Computed values

| formula | symmetry | theory | volume per atom [Å^3/atom] | experiment |
|---|---|---|---|---|
| KBaRuO4 | P4/nmm | r²SCAN | 14.9 | - |
| monoclinic Mo$_3$Ti$_2$As$_4$ | C2/m | r²SCAN | 17.4 | - |
| tetragonal niobium(V) iodide | I4 | r2SCAN+rVV10 | 41.5 | NbI5 (P-1): volume 37.95 Å³/atom (diffraction) |
| rhombohedral YRbSe$_2$ | R$\bar{3}$m | HSEsol | 29.7 | - |
| triclinic V$_3$MnO$_5$ | P$\bar{1}$ | r2SCAN+U | 10.8 | - |
| orthorhombic IrFeP | Pnma | r²SCAN | 13.2 | - |
| NaGd(CO3)2 | Pmc21 | r²SCAN | 11.1 | - |
| tetragonal Fe$_4$Ca$_2$KAs$_4$F$_2$ | I4/mmm | r²SCAN | 18.4 | - |
| orthorhombic potassium metagallate | Pna2$_1$ | PBE | 16.0 | KGaO2 (Pbca): volume 15.07 Å³/atom (diffraction) |
| trigonal TiZrCl$_2$ | P3m1 | rev-vdW-DF2 | 20.3 | - |
| hexagonal Na3Bi | P63/mmc | HSE06 | 30.8 | - |
| Mn2As2O7 | C2/m | r2SCAN+U+rVV10 | 12.6 | volume 12.57 Å³/atom (295 K, diffraction) |
| rhombohedral MoV$_3$Lu$_4$O$_{14}$ | R$\bar{3}$m | r2SCAN+U | 11.3 | - |
| Cs3CuCoO4 | Immm | r²SCAN | 25.3 | - |
| orthorhombic GaCu$_6$Ge | Pmm2 | r²SCAN | 12.3 | - |
| monoclinic YKCs$_2$Br$_6$ | P2$_1$/c | r2SCAN+rVV10 | 37.0 | - |